With r²SCAN, we obtain for monoclinic Ga5Rh2 in C2/c an E_f of -0.49 eV per atom.
Calculations on monoclinic CaTe2O5 in P2_1/c with r²SCAN yield an E_f of -1.76 eV per atom.
Experimentally, MgCu2 (Fd-3m) has a formation enthalpy of -33.55 kJ/mol (calorimetry). Calculations on MgCu2 in Fd-3m with r²SCAN yield an E_f of -0.13 eV per atom.
Measurements on Li2SiO3 (Cmc21) find a formation enthalpy of -1648.1 kJ/mol (298 K). With r²SCAN, we obtain for orthorhombic lithium metasilicate in Cmc2_1 an E_f of -2.73 eV per atom.